HfMoO₄ in C2/m by hybrid DFT (HSE06) => optical permittivity ε_opt 5.34, real part of the refractive index 2.31, birefringence magnitude 0.417, electronic zero-frequency reflectivity R(0) 0.157, electronic contribution to the polarizability 10.3 Å³ per formula unit
CrB2O6 in Ibam by DFT (r2SCAN) (remark: has imaginary modes) => optical permittivity ε_opt 4.29, lattice contribution to the static dielectric constant 10.7, real part of the refractive index 2.07, birefringence magnitude 0.466, electronic zero-frequency reflectivity R(0) 0.122, electronic contribution to the polarizability 11.9 Å³ per formula unit
AgSn2TeS3 in R-3m by r2SCAN and r2SCAN+rVV10 (remark: has imaginary modes) => optical permittivity ε_opt 9.53, real part of the refractive index 3.09, birefringence magnitude 0.270, electronic zero-frequency reflectivity R(0) 0.261, electronic contribution to the polarizability 31.8 Å³ per formula unit, highest polar longitudinal optical phonon frequency 315 cm^-1
GdNiO2 in C2/m by PBEsol+U => optical permittivity ε_opt 4.99, lattice contribution to the static dielectric constant 6.67, real part of the refractive index 2.23, birefringence magnitude 0.192, electronic zero-frequency reflectivity R(0) 0.146, electronic contribution to the polarizability 8.63 Å³ per formula unit
La₃CoWO₆S₃ in P6₃/m by DFT (r2SCAN) => optical permittivity ε_opt 6.81, lattice contribution to the static dielectric constant 16.2, real part of the refractive index 2.61, birefringence magnitude 0.344, electronic zero-frequency reflectivity R(0) 0.199, electronic contribution to the polarizability 33.3 Å³ per formula unit
double perovskite barium magnesium tungstate in Fm-3m by hybrid DFT (HSE06) => optical permittivity ε_opt 4.05, real part of the refractive index 2.01, birefringence magnitude 0.000, electronic zero-frequency reflectivity R(0) 0.113, electronic contribution to the polarizability 16.1 Å³ per formula unit
Ruddlesden–Popper potassium tetrafluoronickelate by r2SCAN+U and HSE06 => optical permittivity ε_opt 2.10, lattice contribution to the static dielectric constant 3.86, real part of the refractive index 1.45, birefringence magnitude 0.013, electronic zero-frequency reflectivity R(0) 0.034, electronic contribution to the polarizability 6.71 Å³ per formula unit; vs lab value: refractive index = 1.432 (powder, at 589 nm, grain immersion in white light)
CdZnSi₂P₄ in I-4 by hybrid DFT (HSE06) => optical permittivity ε_opt 8.98, real part of the refractive index 3.00, birefringence magnitude 0.009, electronic zero-frequency reflectivity R(0) 0.250, electronic contribution to the polarizability 27.9 Å³ per formula unit
LaMn₂SiN in Cmcm by hybrid DFT (HSE06) => optical permittivity ε_opt 18.2, real part of the refractive index 4.27, birefringence magnitude 0.546, electronic zero-frequency reflectivity R(0) 0.385, electronic contribution to the polarizability 16.3 Å³ per formula unit
Ba₂SrWO₆ in C2/m by DFT (r2SCAN) => optical permittivity ε_opt 4.10, lattice contribution to the static dielectric constant 20.8, real part of the refractive index 2.03, birefringence magnitude 0.009, electronic zero-frequency reflectivity R(0) 0.115, electronic contribution to the polarizability 19.2 Å³ per formula unit
BaBi₂Te₄ in Cmcm by r2SCAN and r2SCAN+rVV10 (remark: has imaginary modes) => optical permittivity ε_opt 16.4, real part of the refractive index 4.05, birefringence magnitude 0.702, electronic zero-frequency reflectivity R(0) 0.365, electronic contribution to the polarizability 51.9 Å³ per formula unit, highest polar longitudinal optical phonon frequency 148 cm^-1
Rb₃MnH₅ in I4/mcm by r2SCAN and HSE06 => optical permittivity ε_opt 2.85, lattice contribution to the static dielectric constant 5.19, real part of the refractive index 1.69, birefringence magnitude 0.016, electronic zero-frequency reflectivity R(0) 0.066, electronic contribution to the polarizability 17.2 Å³ per formula unit
magnesium sulphide in R3m by DFT (r2SCAN) => optical permittivity ε_opt 3.76, lattice contribution to the static dielectric constant 2.51, real part of the refractive index 1.94, birefringence magnitude 0.007, electronic zero-frequency reflectivity R(0) 0.102, electronic contribution to the polarizability 5.19 Å³ per formula unit; vs lab value: MgS (Fm-3m): refractive index = 2.271 (at 589 nm, 298 K); MgS (rock-salt, Fm-3m): electronic permittivity = 5.11
lanthanum dititanate in Cmc2₁ by DFT (r2SCAN) => optical permittivity ε_opt 5.15, lattice contribution to the static dielectric constant 53.6, real part of the refractive index 2.27, birefringence magnitude 0.101, electronic zero-frequency reflectivity R(0) 0.151, electronic contribution to the polarizability 19.3 Å³ per formula unit
CaFe2Sb2(PO4)6 in R-3 by hybrid DFT (HSE06) => optical permittivity ε_opt 2.92, real part of the refractive index 1.71, birefringence magnitude 0.013, electronic zero-frequency reflectivity R(0) 0.068, electronic contribution to the polarizability 41.3 Å³ per formula unit
Cu3PSe2S2 in Pmn21 by DFT (r2SCAN) => optical permittivity ε_opt 10.2, lattice contribution to the static dielectric constant 1.41, real part of the refractive index 3.19, birefringence magnitude 0.135, electronic zero-frequency reflectivity R(0) 0.273, electronic contribution to the polarizability 26.9 Å³ per formula unit